Sr8Hf7WN16 (C2/m) | r2SCANh | maximum local magnetic moment 0.37 μB | μ_0M_s 0.02 T
Mn3MoS6 (P-1) | r²SCAN | maximum local magnetic moment 3.73 μB | μ_0M_s 0.00 T | absolute spin polarisation at the Fermi level 0.00 % | magnetic energy difference ΔE = E_other − EFM (lowest-energy other order) -8 meV per magnetic atom
TaVC2 (R-3m) | r²SCAN | maximum local magnetic moment 0.57 μB | μ_0M_s 0.00 T | absolute spin polarisation at the Fermi level 0.00 % | magnetic energy difference ΔE = E_other − EFM (lowest-energy other order) -11 meV per magnetic atom
TiVO4 (C222_1) | r2SCAN+U+rVV10 | maximum local magnetic moment 0.81 μB | μ_0M_s 0.17 T | magnetic energy difference ΔE = E_other − EFM (lowest-energy other order) 1 meV per magnetic atom
Ti2NbZn (I4/mmm) | r²SCAN (remark: the magnetic order is undecided) | maximum local magnetic moment 0.32 μB | μ_0M_s 0.12 T | absolute spin polarisation at the Fermi level 11 % | magnetic energy difference ΔE = E_other − EFM (lowest-energy other order) 0.0 meV per magnetic atom
CePdAs (P6_3/mmc) | r2SCAN+rVV10 (remark: the magnetic order is undecided) | maximum local magnetic moment 1.00 μB | μ_0M_s 0.18 T | absolute spin polarisation at the Fermi level 79 % | magnetic energy difference ΔE = E_other − EFM (lowest-energy other order) 1 meV per magnetic atom
Li12Fe4NbO3(HPO4)3(PO4)4(OH) (P1) | r2SCAN+U (remark: the magnetic order is undecided) | maximum local magnetic moment 3.46 μB | μ_0M_s 0.00 T | magnetic energy difference ΔE = E_other − EFM (lowest-energy other order) -1 meV per magnetic atom
Ce11O20 (P-1) | r²SCAN (remark: the magnetic order is undecided) | maximum local magnetic moment 0.50 μB | μ_0M_s 0.10 T | magnetic energy difference ΔE = E_other − EFM (lowest-energy other order) 3 meV per magnetic atom
Sn7WO16 (Immm) | PBEsol (remark: the magnetic order is undecided) | maximum local magnetic moment 0.24 μB | μ_0M_s 0.02 T | absolute spin polarisation at the Fermi level 29 % | magnetic energy difference ΔE = E_other − EFM (lowest-energy other order) 4 meV per magnetic atom
HfFeGe2 (Pbam) | r²SCAN | maximum local magnetic moment 2.52 μB | μ_0M_s 0.00 T | absolute spin polarisation at the Fermi level 0.00 % | magnetic energy difference ΔE = E_other − EFM (lowest-energy other order) -33 meV per magnetic atom
MgFeGe2O6 (C2/c) | r2SCAN+U | maximum local magnetic moment 3.46 μB | μ_0M_s 0.00 T | magnetic energy difference ΔE = E_other − EFM (lowest-energy other order) -2 meV per magnetic atom
Na3CrF6 (P2_1/c) | r2SCAN+rVV10 (remark: the magnetic order is undecided) | maximum local magnetic moment 2.39 μB | μ_0M_s 0.29 T | magnetic energy difference ΔE = E_other − EFM (lowest-energy other order) 0.0 meV per magnetic atom
CuMn2O5 (C2/c) | r2SCAN+U+rVV10 | maximum local magnetic moment 2.55 μB | μ_0M_s 0.76 T | magnetic energy difference ΔE = E_other − EFM (lowest-energy other order) -54 meV per magnetic atom
MoBe8Sn4Si3P16 (I-4) | r²SCAN (remark: the magnetic order is undecided) | maximum local magnetic moment 1.15 μB | μ_0M_s 0.04 T | magnetic energy difference ΔE = E_other − EFM (lowest-energy other order) -1 meV per magnetic atom
NaNb2Te4 (P3m1) | r2SCAN+rVV10 (remark: the magnetic order is undecided) | maximum local magnetic moment 0.13 μB | μ_0M_s 0.02 T | absolute spin polarisation at the Fermi level 31 % | magnetic energy difference ΔE = E_other − EFM (lowest-energy other order) 0.0 meV per magnetic atom
Ba2IrO5 (Pnma) | r²SCAN | maximum local magnetic moment 1.02 μB | μ_0M_s 0.00 T | magnetic energy difference ΔE = E_other − EFM (lowest-energy other order) -61 meV per magnetic atom
Pb15Ti16ReO48 (Cm) | r²SCAN (remark: the magnetic order is undecided) | maximum local magnetic moment 1.81 μB | μ_0M_s 0.00 T | absolute spin polarisation at the Fermi level 0.00 % | magnetic energy difference ΔE = E_other − EFM (lowest-energy other order) -2 meV per magnetic atom
Ni3TeSe (P2_1/m) | r2SCAN+rVV10 | maximum local magnetic moment 0.56 μB | μ_0M_s 0.00 T | absolute spin polarisation at the Fermi level 0.00 % | magnetic energy difference ΔE = E_other − EFM (lowest-energy other order) -5 meV per magnetic atom
Pb16Ti15TcO48 (I4mm) | r²SCAN | maximum local magnetic moment 1.50 μB | μ_0M_s 0.00 T | magnetic energy difference ΔE = E_other − EFM (lowest-energy other order) -1 meV per magnetic atom
NiPd3 (Pm-3m) | r²SCAN | maximum local magnetic moment 1.05 μB | μ_0M_s 0.42 T | absolute spin polarisation at the Fermi level 71 % | magnetic energy difference ΔE = E_other − EFM (lowest-energy other order) 77 meV per magnetic atom
Mn4Fe3Ga2 (P-1) | r²SCAN | maximum local magnetic moment 3.53 μB | μ_0M_s 0.00 T | absolute spin polarisation at the Fermi level 0.00 % | magnetic energy difference ΔE = E_other − EFM (lowest-energy other order) -6 meV per magnetic atom
VO (Pmmn) | r2SCAN+U+rVV10 | maximum local magnetic moment 2.15 μB | μ_0M_s 0.00 T | magnetic energy difference ΔE = E_other − EFM (lowest-energy other order) -347 meV per magnetic atom
L10 FePt | r²SCAN | maximum local magnetic moment 3.29 μB | μ_0M_s 1.49 T | absolute spin polarisation at the Fermi level 56 % | magnetic energy difference ΔE = E_other − EFM (lowest-energy other order) 24 meV per magnetic atom; vs observed: ordered moment = 2.8 μB (for Fe, by neutron diffraction, on a bulk sample), net moment = 1.7 μB/atom
Tm3S2 (R-3m) | r²SCAN (remark: 4f moments left out) | maximum local magnetic moment 0.12 μB | μ_0M_s 0.08 T | absolute spin polarisation at the Fermi level 36 % | magnetic energy difference ΔE = E_other − EFM (lowest-energy other order) 8 meV per magnetic atom
Ag16Cu8OsO4(PO4)7 (P1) | r2SCANh (remark: the magnetic order is undecided) | maximum local magnetic moment 0.31 μB | μ_0M_s 0.01 T
CuRuO4 (P2_1/c) | r²SCAN | maximum local magnetic moment 0.75 μB | μ_0M_s 0.00 T | absolute spin polarisation at the Fermi level 0.00 % | magnetic energy difference ΔE = E_other − EFM (lowest-energy other order) -30 meV per magnetic atom
Ce3B2N4 (Immm) | r²SCAN (remark: the magnetic order is undecided) | maximum local magnetic moment 0.83 μB | μ_0M_s 0.21 T | absolute spin polarisation at the Fermi level 67 % | magnetic energy difference ΔE = E_other − EFM (lowest-energy other order) 2 meV per magnetic atom
Cu8Sn3MoS12 (P1) | B3LYP | maximum local magnetic moment 1.11 μB | μ_0M_s 0.00 T
Ti3TlN (Pm-3m) | r²SCAN | maximum local magnetic moment 0.48 μB | μ_0M_s 0.00 T | absolute spin polarisation at the Fermi level 0.00 % | magnetic energy difference ΔE = E_other − EFM (lowest-energy other order) -14 meV per magnetic atom
L12 NiPt3 (Pm-3m) | r²SCAN | maximum local magnetic moment 1.09 μB | μ_0M_s 0.00 T | absolute spin polarisation at the Fermi level 0.00 % | magnetic energy difference ΔE = E_other − EFM (lowest-energy other order) -23 meV per magnetic atom
GdSiCl (P-3m1) | r2SCAN+rVV10 | maximum local magnetic moment 7.03 μB | μ_0M_s 0.00 T | absolute spin polarisation at the Fermi level 0.00 % | magnetic energy difference ΔE = E_other − EFM (lowest-energy other order) -21 meV per magnetic atom
Fe2Be3B (P6_3/mmc) | r²SCAN | maximum local magnetic moment 2.45 μB | μ_0M_s 1.12 T | absolute spin polarisation at the Fermi level 14 % | magnetic energy difference ΔE = E_other − EFM (lowest-energy other order) 108 meV per magnetic atom